First-principles data

formula & space group & system & functional & remark & result & expt. \\
\hline
Er$_2$Mn$_2$Rh$_3$C$_4$ & No. 69 & - & PBE & - & lattice constant a 5.171 Å; lattice constant b 9.657 Å; lattice constant c 10.61 Å & - \\
ordered W$_{0.25}$Mo$_{0.75}$S$_2$ & No. 25 & - & rev-vdW-DF2 & - & volume 17.9 Å³/atom & - \\
strontium tin oxide & No. 148 & -3% uniaxial deformation along [0001] & PBEsol & - & volume 14.4 Å³/atom & unstrained SrSnO3 (Pnma): volume = 13.13 Å³/atom (diffraction) \\
sodium tetrathiophosphate & No. 121 & - & PBE & - & formation energy -0.85 eV/atom & - \\
aluminium hydride & No. 167 & -2% uniaxial deformation along [0001] & HSE06@PBE & - & calculated smallest direct gap 3.554 eV & unstrained AlH3 (R-3c): optical gap = 3.72 eV (powder, UV-vis diffuse reflectance absorption edge) \\
Ba$_2$MnS$_3$ & No. 174 & - & SevenNet-0 (machine-learned potential) & doubtful: it relaxed to a cell whose proportions differ from the given one's by over 8% & lowest optical phonon at the zone centre (negative if imaginary) 56.57 cm⁻¹ & - \\
Ti4CoAl7 & Imm2 & -4.5% biaxial strain in the (001) plane, other dimensions held & SCAN & - & density of states within about 0.4 eV of the Fermi level 0.505 states/eV per atom & - \\
ordered In$_{0.8}$Al$_{0.2}$P$_{0.8}$Sb$_{0.2}$ & No. 8 & - & SevenNet-0 (machine-learned potential) & - & volume 26.9 Å³/atom & - \\
Sc$_2$InN$_3$ & No. 71 & -1.2% uniaxial deformation along [100] & PBE & - & energy relative to the unstrained cell 1.832 meV/atom; uniaxial stress, positive in tension -4.112 GPa & - \\
ScPbPBr2 & P-6m2 & - & LDA & - & mean electron effective mass 0.32 m_e & - \\
Hf$_2$W$_2$N$_5$ & No. 12 & under biaxial strain of +4.5% in the (001) plane & PET-OMat-S (machine-learned potential) & - & volume 12.2 Å³/atom & - \\
hexagonal Cs₂ThF₆ & P6̄2m, No. 189 & - & PBEsol & without LO-TO splitting & highest zone-center phonon frequency 438 cm-1 & - \\
Pb$_4$C$_3$Ge & No. 215 & - & LDA & - & volume 20.8 Å³/atom & - \\
W3MoIr2Cu2 & Pm & -1.5% biaxial strain in the (010) plane & PBEsol & - & volume 13.9 Å³/atom & - \\
RuNi & No. 156 & - & PBE & - & lattice constant a 2.659 Å; lattice constant c 12.29 Å; density 10.58 g/cm³; mean distance to the nearest neighbour 2.541 Å & - \\
germanium(II) selenide & - & 2D slab, uniaxially strained in-plane by -1%, normal to a shortest lattice vector & PBEsol & - & electron affinity 3.45 eV & - \\